Calculated properties

| compound | symmetry | case | theory | result | lab value |
|---|---|---|---|---|---|
| orthorhombic MgRhSi | Pnma | - | r2SCAN+rVV10 | volume 15.2 Å³/atom | - |
| K2MgCl4 | I4/mmm | - | HSE06 | calculated least direct gap 6.63 eV | - |
| triclinic Fe$_{13}$Ge$_2$ | P$\bar{1}$ | - | r2SCAN | mean energy of a set of vacancies 1.34 eV | - |
| monoclinic Rb$_3$TlO$_3$ | P2$_1$/c | - | HSE06 | calculated least direct gap 2.86 eV; calculated band gap with spin-orbit coupling 2.85 eV | - |
| orthorhombic Na$_2$MgBr$_4$ | Cmmm | - | r2SCAN+rVV10 | density 3.35 g/cm³; energy above competing phases 12 meV/atom; cohesive energy 3.18 eV/atom | - |
| trigonal MgMnTe$_2$ | P$\bar{3}$m1 | - | HSEsol | calculated band gap 1.36 eV | - |
| tetragonal NaAu$_4$Cd$_2$ | I4/mmm | - | r2SCAN | volume 20.0 Å³/atom | - |
| monoclinic NbB$_3$ | C2/c | - | r2SCAN+rVV10 | density 6.04 g/cm³; energy above competing phases 88 meV/atom; cohesive energy 6.95 eV/atom; states at Fermi level 0.21 per eV per atom | - |
| tetragonal AgInSiS$_4$ | I$\bar{4}$ | - | r2SCAN, without spin-orbit coupling, over all directions | mean electron effective mass 0.30 m_e | - |
| orthorhombic YAlN$_2$ | Pmc2$_1$ | - | r2SCAN | density 4.32 g/cm³; energy above competing phases 234 meV/atom; cohesive energy 5.88 eV/atom | - |
| MgAl2O4 spinel | Fd-3m | - | HSE06 | least vertical distance from the electrons' band to the next, near its edge, in HSE06, up to 5 eV 2.82 eV | - |
| rhombohedral TbHfON | R3m | - | r2SCAN | density 11.80 g/cm³; energy above competing phases 233 meV/atom; states at Fermi level 0.23 per eV per atom | - |
| Sr2HfO4 | P42/ncm | In on Sr's site | the study of a defect (r2SCAN, against HSE06's band edges) | defect's formation energy in mid-gap, under the growth that favours it 1.33 eV; defect's formation energy in mid-gap on its cheapest site, under the growth that favours it 1.33 eV | - |
| orthorhombic AgMgF$_3$ | Pnma | - | HSE06 | calculated least direct gap 4.26 eV | - |
| tetragonal Ta4ZnB | P4/mcc | - | PBEsol | shear modulus 126 GPa; Young's modulus 317 GPa | - |
| monoclinic SrZr(AsO$_4$)$_2$ | C2/m | no spin | r2SCANh | volume 14.9 Å³/atom | - |
| PuNi2Ga | P63/mmc | - | r2SCAN | density 10.84 g/cm³; energy above competing phases 35 meV/atom; cohesive energy 4.25 eV/atom; states at Fermi level 0.87 per eV per atom | - |
| rhombohedral RbErS$_2$ | R$\bar{3}$m | - | r2SCAN+rVV10 | formation energy -2.18 eV/atom | - |
| monoclinic Cs$_2$Cu$_2$ThS$_4$ | C2/m | - | r2SCAN | density 5.33 g/cm³; energy above competing phases 19 meV/atom; cohesive energy 4.42 eV/atom | - |
| orthorhombic Sr$_5$Rh$_{14}$B$_{10}$ (011) surface | Fmmm | - | r2SCAN | work function 3.47 eV | - |
| O3-NaRhO$_2$ | - | - | DD-r2SCANH with spin-orbit coupling | calculated band gap 3.48 eV | band gap 1.8 eV (298 K, UV-vis diffuse reflectance) |
| tetragonal Ba$_2$Al$_7$Si (113) surface | P4mm | - | r2SCAN | surface energy 0.81 J/m2 | - |
| CaSb4Te7 | P-3m1 | - | the study of doping limits (r2SCAN+rVV10, against HSE06's band edges) | n-type doping limit below the conduction-band bottom 0.564 eV; p-type doping limit above the valence-band top 0.21 eV | - |
| Bi3SbTe6 | R-3m | - | r2SCAN+D4 | net magnetic moment 0.00 μB/atom | - |